formula; space group; case; method; remark; result; measured
CdHgSe₂; P4̄m2, no. 115; -; r2SCAN+rVV10; -; "density ρ 6.81 g/cm³; decomposition energy ΔE_d (compound minus competing phases) 17 meV per atom; E_coh 2.33 eV per atom"; -
τ-Co₂₃B₆; -; -; r²SCAN; -; atomic volume 9.6 Å^3/atom; volume = 9.87 Å³/atom (diffraction)
MoO₂F₂; R3c, no. 161; -; a learned potential, harmonic, on a structure that the potential relaxed and DFT didn't; -; "lowest zone-center optical phonon frequency (MLIP, imaginary shown as negative) 56 cm^-1; MLIP highest zone-center phonon frequency without the non-analytical correction 1032 cm^-1; lowest phonon frequency at cell-doubling wavevectors from a machine-learning potential (negative if imaginary) 28 cm^-1; wavenumber of the largest imaginary mode from a machine-learned force field (written as negative, 0 if absent) 0 cm^-1; upper limit of the phonon spectrum predicted by an ML potential 1032 cm^-1; MLIP-predicted mean phonon wavenumber 379 cm^-1"; -
YSrLiH₄F₂; I4mm, no. 107; -; G0W0 from r2SCAN; -; "onset energy of fast electron-initiated impact ionization (G0W0) 8.8 eV; theoretical G₀W₀ bandgap E_g entering the impact ionisation rates 3.57 eV; G0W0 onset energy for rapid impact ionization by hot holes 16.4 eV; G0W0 quasiparticle lifetime of electrons 15 eV above the conduction band minimum 1.04 fs"; -
NiMnAs; Pnma, no. 62; -; GGA-PBEsol; -; "mean current spin polarization ⟨P⟩ (e-ph scattering only) 68 %; maximum current spin polarization in any direction (electron–phonon scattering only) 71 %; magnitude of the average transport spin polarization (electron–phonon scattering only) 68 %; phonon-limited electrical resistivity at 300 K in the lowest-resistivity direction 26.22 μΩ cm"; -
Zr4Mo3Re3Tc2; R-3m; -; the Boltzmann equation for a metal (on r2SCAN's electron-phonon coupling, with PBEsol's spin-orbit correction); -; "electron mean free path at 300 K 1.8 nm; phonon-limited electrical resistivity at 300 K 76.64 μΩ cm; electrical resistivity of a square nanowire 8 nm wide at 300 K (r2SCAN, with any SOC correction) 79.4 μΩ cm; r2SCAN Drude scattering time τ of electrons at 300 K, including any SOC correction 4.9 fs; resistivity anisotropy ρ_max/ρ_min (r2SCAN, with any spin-orbit correction) 1.49; phonon-limited resistivity at 300 K along the most conductive direction (r2SCAN, with any spin-orbit correction) 68.21 μΩ cm"; -
Co₃Mn₃Ge₂As; P6̄2m, no. 189; -; r²SCAN; -; "density ρ 8.03 g/cm³; decomposition energy ΔE_d (compound minus competing phases) 60 meV per atom; E_coh 4.07 eV per atom; Fermi-level density of states 0.38 per eV per atom"; -
Zn₃AsI₃; Pmm2, no. 25; (010) face, alternate slab termination; r2SCAN+rVV10; may be polar; surface energy γ 0.63 J m-2; -
AlGeO₂N; Cc, no. 9; -; r²SCAN; -; B_0 207 GPa; -
Bi₂Sb₄Te₉; P3̄m1, no. 164; -; rev-vdW-DF2; -; E_form -0.15 eV per atom; -
AlAg₂BO₄; I4̄, no. 82; -; r²SCAN; -; "density ρ 6.07 g/cm³; decomposition energy ΔE_d (compound minus competing phases) 71 meV per atom; E_coh 5.22 eV per atom"; -
Bi₃S₄Br; C2/m, no. 12; (100) face; r²SCAN; -; surface energy γ 0.07 J m-2; -
Zr₂S₃; R3̄m, no. 166; -; r2SCAN+rVV10; -; "ħω_p,a 3.57 eV; unscreened plasma frequency along b 3.57 eV; plasma frequency along the c axis 0.97 eV; largest plasma energy ħω_p along any direction 3.57 eV"; -
RbKB24N24(N3)2; P1; -; r2SCAN+rVV10; -; net magnetization 0.00 μB/atom; -
SnSc₂Te; R3̄m, no. 166; (101̄4) face; r2SCAN+rVV10; -; surface energy γ 0.74 J m-2; -
ScBiTe₃; Pnma, no. 62; -; r2SCAN+rVV10; -; E_form -0.82 eV per atom; -